Computed values

r²SCAN+rVV10 run on trigonal BiPd2Te3 (space group P-3m1) finished: formation energy = -0.3 eV/atom
DFT (r2SCAN) run on tetragonal GaAsO4 (gallium orthoarsenate) (space group I-4), spin-restricted finished: density = 3.57 g/cm³, cohesive energy = 4.48 eV/atom [measured: GaAsO4 (hexagonal, P3121): density 4.2 g/cm³ (calculated from X-ray cell)]
DFT (r2SCAN) run on orthorhombic TmPd2Si (space group Pnma) finished: formation energy = -1.0 eV/atom
r²SCAN+rVV10 run on tetragonal Ag2ZnGeTe4(123) slab (space group I-4) (remark: may be polar) finished: surface energy = 0.5 J/m2
r²SCAN+rVV10 run on cubic Sc4Ir7Ga6(211) slab (space group Im-3m) finished: work function = 4.1 eV
hybrid DFT (HSE06) run on monoclinic Sr2Ti3O8 (space group C2/m) finished: theoretical least direct gap = 4.67 eV, theoretical band gap with spin-orbit coupling = 4.49 eV
DFT-PBEsol run on beta-DyAl3 (space group R-3m) (remark: 4f levels left out) finished: theoretical band gap = 0.0 eV
DFT (r2SCAN) run on tetragonal Ag3AsSe4(101) slab (space group I-42m) finished: surface energy = 0.2 J/m2
r²SCAN+rVV10 run on monoclinic LaSbO4 (lanthanum orthoantimonate) (space group P2_1/c), (11-2) slab finished: surface energy = 1.0 J/m2
r²SCAN+rVV10 run on rhombohedral Ba2BiNbO6(01-12) slab (space group R-3) (remark: from the mean of two faces 2.3 eV apart) finished: semilocal ionisation energy = 3.62 eV, semilocal electron affinity = 1.24 eV
r²SCAN, against HSE06's band edges run on Gd2S3-type yttria, Fe interstitial (Fe_{i}) finished: defect's deepest level, from the nearer band edge = 2.13 eV
HSEsol run on monoclinic Mg15SnTe8S8 (space group C2), spin-restricted finished: density = 3.33 g/cm³
DFT-PBEsol run on B1 magnesium sulphide finished: binding energy of a hydrogen-like donor = 26.2 meV, orbital radius of a hydrogen-like donor = 18.3 Å, static permittivity that screens a point charge = 14.8
QSGW with the vertex run on chalcopyrite magnesium silicon arsenide finished: band gap by QSGW with the vertex = 2.24 eV, least direct gap by QSGW with the vertex = 2.24 eV [measured: optical gap 1.83 eV (at an unstated temperature)]
DFT (r2SCAN) run on monoclinic As4S4 (arsenic(II) sulfide) (space group C2/c) finished: formation energy = -0.2 eV/atom [measured: formation enthalpy -33.6 kJ/mol for AsS (at 298 K, by fluorine bomb calorimetry)]
rev-vdW-DF2 run on trigonal Ga2Sb2Te5 (space group P-3m1) finished: volume = 32 Å³/atom
DD-RSH-CAM with spin-orbit coupling run on tetragonal Ba4Hf3O10 (space group I4/mmm) finished: theoretical excess of the least direct gap over the band gap by DD-RSH-CAM = 0.12 eV
r²SCAN+U run on Bi5Fe2O12 (space group C2/m) finished: density = 8.65 g/cm³, energy above competing phases = 57 meV/atom, states at Fermi level = 0.27 per eV per atom
DFT (r2SCAN) run on Na3VO4 (space group I-42m) finished: density = 2.61 g/cm³, cohesive energy = 4.73 eV/atom [measured: Na3VO4 (cubic): density 2.722 g/cm³]
DFT (r2SCAN) run on orthorhombic In2HfO5(011) slab (space group Pnma) finished: surface energy = 1.0 J/m2
hybrid DFT (HSE06) run on monoclinic Al2Si2O7 (space group C2/c) finished: theoretical least direct gap = 7.19 eV
DFT (r2SCAN) run on orthorhombic Sr3Ni2Ga3(010) slab (space group Cmcm), spin-restricted finished: surface energy = 0.5 J/m2
r²SCAN+rVV10 run on AgBiTe (space group C2/m) finished: magnetic moment = 0.0 μB/atom
r²SCAN+rVV10 run on tetragonal SmOI (samarium oxide iodide) (space group P4/nmm) (remark: 4f moments left out) finished: magnetic moment = 0.0 μB/atom
DFT (r2SCAN) run on trigonal Na6Sr18InRu5O36 (space group P-3) finished: formation energy = -2.4 eV/atom
r²SCAN+rVV10 run on β-K2SO4-type thallium(I) selenate finished: shear modulus = 9 GPa, Young's modulus = 26 GPa
a fit to the RPA's screening (on r²SCAN's bands) run on Ba2NbN3 (space group C2/c) finished: inverse range of the screening = 1.30 Å⁻¹
hybrid DFT (HSE06) run on La2Hf2O7 (space group P21/c) finished: theoretical band gap = 5.3 eV [measured: La2Hf2O7 (amorphous): optical gap 5.18 eV (film, indirect, as-grown, transmittance Tauc plot)]
DFT (r2SCAN) run on orthorhombic AgBiPtS2 (space group Cmc2_1), neutral S monovacancy (VS), S-rich growth conditions finished: formation energy = 1.1 eV
r²SCAN+rVV10 run on MoSb2Se (space group P21/c), (102) surface finished: surface energy = 0.6 J/m2
DFT (r2SCAN) run on orthorhombic Cu2ZnGeSe2S2 (space group Pmn2_1) finished: formation energy = -0.5 eV/atom
DFT (r2SCAN) run on monoclinic CrCu47Sn16 (space group Cm) finished: magnetic moment = 0.1 μB/atom